First-principles data

- ordered SrSi0.75Ge0.25F (space group Pm): GGA-PBEsol CBM effective mass 0.28 m_0
- CaY2As2 (space group P4/mbm), (101) surface, 10.5 Å film: r²SCAN+SOC valence band maximum below the vacuum level 3.07 eV
- In4 Mo2 Sc1 (space group I4/mmm): PBEsol+DMFT largest lasting magnetic moment of any d shell in the paramagnetic regime 0.206 μB, maximum equal-time d-shell moment 1.801 μB, m*/m_band 1.144
- Co1 Ru3 W4 (space group Fmmm): r²SCAN V/N 14.3 Å3/atom
- In5 Ni1 Y3(10-10) surface (space group P-62m), 12.8 Å film: GGA-PBEsol specific surface energy 1.06 J m-2
- ordered NbW2.5Mo2.5 (space group C2/m): HSE electronic density of states near the Fermi level (within about 0.4 eV) 0.359 states/eV per atom
- Al3 Ni2 Y1 (space group P6/mmm), gallium replacing aluminum (site 1 of 2), 1 in 18: r²SCAN-L (remark: doubtful: it includes the strain energy of another functional's geometry) energy of substitution 0.21 eV
- Cu2 Nb1 Zr3 (space group P4/mmm): GGA-PBEsol electronic density of states near the Fermi level (within about 0.2 eV) 1.196 states/eV per atom, C11 137.2 GPa, C12 147.0 GPa, C13 106.8 GPa, C33 144.9 GPa, C44 52.51 GPa
- Cu2GeSe3 (copper germanium selenide) (space group Cmc21), (100) slab, 11.7 Å film: HSE calculated Eg^dir 1.373 eV [experimental value: bulk Cu2GeSe3 (Imm2): band gap = 0.78 eV]
- Al5 Cd7 Mn2 (space group C2): r²SCAN magnetic moment 0.43 μB per atom
- ferroelectric orthorhombic hafnia, tungsten replacing hafnium, 1 in 8: GGA-PBEsol energy of substitution 6.21 eV
- Mo2 Se8 Ti1 W1 (space group Imm2), neutral antisite molybdenum on the selenium sublattice (site 4 of 4), 24-atom cell: GFN1-xTB (tight binding) electronic density of states near the Fermi level (within about 0.4 eV) 0.317 states/eV per atom
- AgZn2AlSe4 (space group I-42m), (100) surface, 11.5 Å film: GGA-PBEsol E_vac − E_CBM 4.68 eV
- ordered Cd0.25Zn0.75Te(11-20) surface (space group R3m), 6.5 Å film: r²SCAN specific surface energy 0.30 J m-2
- As2 Ni1 Y2(11-20) surface (space group P63/mmc), 6.1 Å film: r²SCAN E_vac − E_CBM 3.68 eV
- In3 Ti4(0001) surface (space group P63/m), 11.8 Å film: GGA-PBEsol specific surface energy 1.40 J m-2
- Co4 Fe1 Ni7 (space group P-1): BEEF-vdW calculated band gap 0.00 eV
- In3 Pd2 Sc3(10-10) surface (space group P-62m), 6.4 Å film: optB88-vdW work function Φ 3.90 eV
- YPd2Si2 (space group I4/mmm), (100) surface, 6.1 Å film: GGA-PBEsol work function Φ 4.29 eV
- ZnSnBi2 (space group I-42d), (110) surface, 4.6 Å film: r²SCAN+SOC (remark: doubtful: it includes the strain energy of another functional's geometry) specific surface energy 0.35 J m-2
- In2 Pt2 Sr1 (space group P21/m): optB88-vdW (remark: doubtful: it includes the strain energy of another functional's geometry) E_form -0.70 eV per atom
- MgSc2InN (space group P4/mmm), neutral H interstitial, 30-atom cell: LDA electronic density of states near the Fermi level (within about 0.4 eV) 0.273 states/eV per atom
- C5 Nb1 Zr4 (space group I4/mmm), tungsten replacing zirconium (site 2 of 2), 12.5% W: r²SCAN electronic density of states near the Fermi level (within about 0.4 eV) 0.267 states/eV per atom
- Li1 Lu1 Te2 (space group R-3m): PET-OMat-S+D3(BJ) (machine-learned potential) E_form -1.28 eV per atom
- Lu2 O4 Zn1 (space group C2/m), neutral oxygen vacancy (site 3 of 4), 28-atom cell, from the pure elements: GGA-PBEsol E_form 4.51 eV
- palmierite-type Ba3Nb2O8, antimony replacing niobium, 1 in 4: optB86b-vdW (remark: doubtful: it includes the strain energy of another functional's geometry) energy of substitution 4.70 eV
- Zr2Co2Sn (space group Cmmm), (100) surface, 7.8 Å film: v2-sregTM work function Φ 4.00 eV
- LaYNi2Ge4 (space group Amm2), (110) surface, 7.4 Å film: HSE calculated band gap 0.00 eV
- Pb4 Se2 Sn1 Te3(010) surface (space group C2/m), 4.4 Å film: HISS E_vac − E_CBM 3.40 eV
- Y8Te (space group P-62m), neutral Te interstitial, 27-atom cell, Y-rich: HSE (remark: doubtful: it includes the strain energy of another functional's geometry) E_form 2.37 eV
- Ca1 La4 Mg1 Se6 (space group P2/m): PET-OMat-S (machine-learned potential) Voigt–Reuss–Hill shear modulus 28.32 GPa, VRH Young's modulus 72.97 GPa, maximum zone-centre vibrational frequency of the computational cell 202.4 cm-1, Poisson's ratio (Hill) 0.288, longitudinal sound velocity vl (polycrystalline) 4.123 km/s, transverse acoustic velocity vT in polycrystalline form 2.248 km/s
- Sr2Rh4Sn3Sb (space group P-4m2), neutral Rh vacancy (site 1 of 3), 30-atom cell, from the pure elements: r²SCAN E_form 1.00 eV